Na2TaNbO6 (space group Imm2)
functional: MS0
calculated smallest direct gap: 2.611 eV

RbPbTlBr6 (space group P312, trigonal)
functional: evGW0@r2SCAN
calculated smallest direct gap: 3.890 eV

Ra3Sr3Se2O4 (space group P-1, triclinic)
functional: DFT-HSE06
calculated smallest direct gap: 2.760 eV

BaCa4O5 (space group C2/m, monoclinic), cell parameters taken from BaSr4O5
functional: DFT-r2SCAN
calculated smallest direct gap: 3.821 eV

ScGa2AlN4 (space group R-3m, rhombohedral)
functional: DFT-HSE06
calculated smallest direct gap: 3.520 eV

FrKI2 (space group R-3m, rhombohedral), +3% equibiaxial strain in (0001)
functional: DFT-r2SCAN
calculated smallest direct gap: 4.087 eV

Cd5SnS4Se2 (space group P-3m1, trigonal), cell parameters taken from Pb5SnS4Se2
functional: DFT-r2SCAN
calculated smallest direct gap: 0.629 eV

Cd2STe (space group P3m1, trigonal)
functional: r2SCAN0
calculated smallest direct gap: 1.763 eV

Cd6S3Se2Te (space group P-4m2, tetragonal)
functional: DFT-HSE06
calculated smallest direct gap: 1.363 eV

Ba2BiTaO6 (space group R-3, rhombohedral), -1% equibiaxial strain in (10-10)
functional: DFT-HSE06
remark: doubtful: the cells may differ in a second way, such as a distortion that only some of them made, so their differences needn't come from the stated change
calculated smallest direct gap: 3.482 eV
observed: Ba2BiTaO6 (R-3): band gap = 3.2 eV (film, 40 nm, optical absorption)

CsCaInBr2Cl4 (space group C2, monoclinic)
functional: LDA+U
calculated smallest direct gap: 3.356 eV

IrAlS (space group Pmn2_1, orthorhombic), cell parameters taken from IrGaS
functional: AM05
calculated smallest direct gap: 0.893 eV

fluorine (F) (space group P6_3/m, hexagonal)
functional: HSE06+D3
remark: doubtful: two programs disagree under rVV10
calculated smallest direct gap: 6.721 eV

ZnYScSSe3 (space group P1, triclinic), cell parameters taken from ZnScInSSe3
functional: DFT-r2SCAN
calculated smallest direct gap: 2.519 eV

Ag2Pb2S3 (space group C2/m, monoclinic)
functional: DFT-r2SCAN
calculated smallest direct gap: 1.259 eV

InGa4Sb5 (space group R3m, rhombohedral), (0001)-plane biaxial strain: +2.4%, cell clamped out of plane
functional: PBE0
calculated smallest direct gap: 0.604 eV
energy relative to the unstrained cell: 13.64 meV/atom
mean in-plane stress, positive in tension: 2.838 GPa

SrSnS2 (space group R-3m, rhombohedral), cell parameters taken from SrPbS2
functional: DFT-r2SCAN
calculated smallest direct gap: 1.625 eV

rubidium iodate (RbIO3) (space group R3m, rhombohedral)
functional: mBJ
calculated smallest direct gap: 3.951 eV
observed: band gap = 4.0 eV (powder)

TaIrSi (space group F-43m, cubic), -0.75% equibiaxial strain in (001)
functional: DFT-HSE06
calculated smallest direct gap: 1.857 eV

Zn4OTe3 (space group P-43m, cubic)
functional: DFT-HSE06
remark: doubtful
calculated smallest direct gap: 0.576 eV

MgTiIrAl (space group F-43m, cubic)
functional: DFT-HSE06
calculated smallest direct gap: 1.845 eV

B2Cl3I3 (space group Pm, monoclinic), external pressure of 4.5 GPa
functional: GW (G₀W₀@HSE06)
calculated smallest direct gap: 4.750 eV

magnesium nitride chloride (Mg2NCl) (space group P6_3/mmc, hexagonal)
functional: evGW@r2SCAN
calculated smallest direct gap: 4.557 eV

Cd2Si2P3Sb (space group C2, monoclinic), cell parameters taken from Cd2Si2P3As
functional: GW (G₀W₀@HSE06)
calculated smallest direct gap: 1.392 eV

SrFe2S4 (space group I4/m, tetragonal), cell parameters taken from BaFe2S4
functional: HSE03
calculated smallest direct gap: 2.592 eV
largest spin moment on one atom: 3.680 μB

Zn3TeS2 (space group I2_12_12_1, orthorhombic), +1% equibiaxial strain in (001)
functional: HISS
calculated smallest direct gap: 2.436 eV

YLF (LiYF4) (space group P4/mmm, tetragonal)
functional: evGW0@PBEsol
calculated smallest direct gap: 11.52 eV
observed: LiYF4 (scheelite, I41/a): band gap = 10.3 eV (single crystal)

strontium scandate (SrSc2O4) (space group Ama2, orthorhombic), (010)-plane biaxial strain: +1%, cell clamped out of plane
functional: DFT-HSE06
calculated smallest direct gap: 4.992 eV

BeZnTe2 (space group Pmn2_1, orthorhombic), uniaxially strained by +1.2% along [001]
functional: r2SCAN0
calculated smallest direct gap: 3.588 eV

strontium orthogermanate (Sr2GeO4) (space group P2_1/m, monoclinic)
functional: r2SCANh
calculated smallest direct gap: 5.233 eV

InAl3As2P2 (space group P3m1, trigonal)
functional: DFT-HSE06
calculated smallest direct gap: 2.274 eV

Cs2SrH4 (space group I4/mmm, tetragonal)
functional: sX-LDA
calculated smallest direct gap: 3.128 eV